Formula & Space group & Case & experimental value & Functional & Remark & Result \\
\hline
W2MoCo & Fm-3m & +1.6% uniaxial strain along [111], other dimensions held & - & EAM (force field) & - & E$_{strain}$ 5.034 meV atom⁻¹; uniaxial stress (tension positive) 6.595 GPa \\
ordered Ge$_{0.75}$Si$_{0.25}$ & R$\bar{3}$m, rhombohedral & +2% biaxial strain in the (0001) plane & - & GFN1-xTB (tight binding) & - & mean atomic volume 24.3 Å³ per atom \\
ordered W$_{0.5}$Mo$_{0.5}$N & Pmm2, orthorhombic & - & - & DFT (LDA) & - & distance from N to its farthest first-shell neighbor 2.194 Å \\
hexagonal Na$_3$Sb & - & at 2 GPa & Na3Sb (hexagonal, P63/mmc): band gap 1.1 eV (n-type photocathode) & HSE06@PBE & - & theoretical band gap 1.28 eV \\
Pt1 Se1 Te1 & P3m1, trigonal & at 1 GPa & - & rVV10 & - & density of states N(E) averaged over approximately E$_F$ ± 0.2 eV 0.351 states/eV per atom; mean Fermi velocity ⟨v$_F$⟩ 4.964 10⁵ m/s \\
Cu1 Ti1 & P$\bar{6}$m2, hexagonal & -2.4% biaxial strain in the (0001) plane & unstrained Cu1 Ti1 (P4/mmm): volume 14.08 Å³/atom (diffraction) & MACE-MPA-0 (machine-learned potential) & - & mean atomic volume 14.1 Å³ per atom \\
CrNiSe2 & P-3m1 & +1.6% uniaxial strain along [1-100], other dimensions held & - & DFT-r2SCAN & - & magnetization M 0.50 μB/atom \\
Ir1 Mn3 N1 & Pm$\bar{3}$m, cubic & - & volume 11.98 Å³/atom (diffraction) & DFT-PBE & doubtful & mean atomic volume 10.6 Å³ per atom \\
Hf1 O4 Si1 & Cmmm, orthorhombic & - & Hf1 O4 Si1 (phase not stated): electronic permittivity 3.8 & DFT-PBE & - & ⟨ε$_∞$⟩ 4.198 \\
Ca1 Mg1 O4 Zn2 & P$\bar{4}$2m, tetragonal & - & - & DFT-PBE & - & mean atomic volume 13.5 Å³ per atom \\
Al1 Cu1 & P2$_1$/m, monoclinic & +1% biaxial strain in the (010) plane & unstrained Al1 Cu1 (body-centered orthorhombic): density 5.13 g/cm³ & DFT-PBEsol & - & lattice constant a 6.261 Å; unit cell dimension b 2.681 Å; lattice constant c 6.829 Å; theoretical density 5.506 g/cm³; nearest-neighbor distance averaged over all atoms 2.518 Å; minimum distance from Al to its nearest neighbors 2.507 Å \\
C1 N2 Ta2 W1 & Pm, monoclinic & - & - & AM05 & - & density of states N(E) averaged over approximately E$_F$ ± 0.2 eV 0.150 states/eV per atom \\
Cd1 Cr1 O10 V3 & C2/m, monoclinic & - & - & PBE+U & - & magnetization M 0.20 μB/atom \\
Ba2 S6 Ti1 Zr1 & P$\bar{3}$m1, trigonal & - & - & DFT-PBEsol & - & ΔH$_f$ -1.79 eV per atom \\
MgZn2S2Se & P3m1 & -1.5% biaxial strain in the (0001) plane & - & DFT-PBE & - & E$_{strain}$ 4.060 meV atom⁻¹; average in-plane normal stress (+ tensile, − compressive) -1.891 GPa \\
P & - & sheet & - & PET-OMat-S (machine-learned potential) & - & average two-dimensional elastic modulus E$_{2D}$ 56.24 N/m \\